Compound, Space group, System, Functional, V/N [Å³ per atom], measured
Cd₄S₂SeTe, "Pm, No. 6", at 1.5 GPa, GGA-PBEsol, 27.1, -
monoclinic Ag₂CO₃, -, -0.8% uniaxial strain along [010], r²SCAN, 12.5, unstrained Ag2CO3 (P21/m): volume 12.57 Å³/atom (diffraction)
Y2Sc5N7, R-3m, -2.25% biaxial strain in the (0001) plane, r²SCAN, 11.9, -
BaH₂ (barium hydride), "Fm-3m, No. 225", -, GGA-PBE, 21.3, BaH2 (Pnma): volume 18.54 Å³/atom (diffraction)
HfMnSi₂ (hafnium manganese silicide), "Pmn2₁, No. 31", -, GGA-PBEsol, 14.1, -
C15 Laves phase BaPd₂, -, -, r²SCAN+rVV10, 21.1, -
Sc₂TaNbO₈ (scandium tantalum niobium oxide), "I-4, No. 82", -1% biaxial strain in the (001) plane, r²SCAN, 10.7, -
LaF₃ (lanthanum fluoride), "P-3m1, No. 164", at 12 GPa, LAK, 15.6, LaF3 (P-3c1) at ambient pressure: volume 13.74 Å³/atom (diffraction)
TiHf₃C₃N, "R3m, No. 160", -, GGA-PBE, 11.8, -
ReSTe, "R3m, No. 160", -, rev-vdW-DF2, 20.7, ReSTe (F-43m): volume 21.19 Å³/atom (diffraction)
Mn₂BiCl (manganese bismuth chloride), "P4mm, No. 99", -, vdW-DF-cx, 22.5, -
Sb₆S₂Se₃Te₄, "Cm, No. 8", -, PBE+D3, 29.3, -
TlNa₂AgO₂ (thallium sodium silver oxide), "I4mm, No. 107", -, PBE+D3, 17.9, -
MoTeSe, "R3m, No. 160", +1% biaxial strain in the (0001) plane, optB88-vdW, 24.4, -
Te, "Pm-3m, No. 221", +1.5% biaxial strain in the (110) plane, GGA-PBEsol, 31.5, unstrained Te (P3121): volume 33.99 Å³/atom (diffraction)
TaW3S8, Pmm2, +2% biaxial strain in the (010) plane, PBE+D3(BJ), 18.3, -
LuYOsCu intermetallic, "F-43m, No. 216", -, GGA-PBE, 19.7, -
In₂Ga₃Sb₃N₈, "Pm, No. 6", -, GGA-PBEsol, 14.8, -
Pb₂CdSeTe₂, "I4mm, No. 107", +2% biaxial strain in the (001) plane, GGA-PBE, 32.5, -
In₂NP, "P-6m2, No. 187", -, rVV10, 22.4, -
SnGa intermetallic, "P6₃mc, No. 186", -, GGA-PBEsol, 27.7, -
Cu₃GaN (copper gallium nitride), "Pm-3m, No. 221", -, AM05, 12.1, -
alpha-GaN, -, -, GFN1-xTB (tight binding), 13.0, volume 11.52 Å³/atom (diffraction)
Lu4Cr3Ga16, P4/mmm, -, GGA-PBE, 18.2, -